* VTiSiC3 (P3m1): HSE06 volume 11 Å³ per atom
* Cu3PS4 (Pmn21), -1.6% biaxial strain in the (001) plane: B3PW91 theoretical smallest direct gap 2.841 eV
* DyRuAsO (P4/nmm): PBEsol volume 16 Å³ per atom [observed: volume 16.20 Å³/atom (295 K, diffraction)]
* Cs₂PbCl₅Br (#107): PBEsol shear modulus (Hill average) 5.81 GPa, Young's modulus (Hill average) 14.78 GPa, elastic constant C11 19.08 GPa, elastic constant C12 5.22 GPa, elastic constant C13 8.15 GPa
* RbCdIrBr6 (P312): HISS elastic constant C44 5.46 GPa, highest zone-centre vibration of the computed cell 230.3 cm⁻¹, Poisson's ratio (Hill average) 0.310, longitudinal speed of sound in a polycrystal 2.323 km/s, transverse speed of sound in a polycrystal 1.218 km/s, elastic Debye temperature 124.2 K
* Pt₄Au (#87): HSE06 (remark: doubtful: it relaxed to a cell whose proportions differ from the given one's by over 8%) volume 16 Å³ per atom
* Zn₅S₂Se₃ (#44), +2.4% uniaxial deformation along [010], cell otherwise fixed: AM05 theoretical band gap 1.4 eV [observed: ZnS0.4Se0.6 (alloy, F-43m): band gap 2.83 eV (film, optical transmittance)]
* In4AlGaP2As4 (Cm), +0.75% biaxial strain in the (001) plane: PET-MAD-S 1.6+D3(BJ) (machine-learned potential) (remark: without LO-TO splitting) top optical phonon 356 cm⁻¹
* PbCd2S2Se (Cmc21): PET-MAD-S 1.6 (machine-learned potential) bulk modulus 44 GPa
* Hf₃Si (#221): PBEsol resistivity at 300 K 40 μΩ cm
* SnSi₆C (#6), -2.25% (100) biaxial strain, out-of-plane dimension fixed: SOGGA energy relative to the unstrained cell 14.92 meV/atom, mean in-plane stress, positive in tension -6.091 GPa
* Cd₄Zn₃S₆Se (#160), pressure: 3 GPa: r2SCAN0 theoretical smallest direct gap 2.802 eV
* HfNbCr₄ (#216), +3% (110) biaxial strain, out-of-plane dimension fixed: v2-sregTM density of states within about 0.2 eV of the Fermi level 0.649 states/eV per atom
* Co₄Si (#87), -1% uniaxial strain parallel to [001]: r²SCAN lattice constant a 5.506 Å, lattice constant c 3.560 Å, density 8.119 g/cm³, mean distance to the nearest neighbour 2.444 Å, shortest distance from Co to its first shell of neighbours 2.444 Å, longest distance from Co to its first shell of neighbours 2.502 Å
* WMo2Pt (P42/mmc): MACE-MPA-0 (machine-learned potential) (remark: without LO-TO splitting) top optical phonon 169 cm⁻¹
* Ag₂InGaSe₂Te₂ (#5): HSE06 lattice constant a 8.884 Å, lattice constant b 11.96 Å, lattice constant c 6.213 Å, density 5.714 g/cm³, mean distance to the nearest neighbour 2.580 Å, β of the conventional cell 134.2 °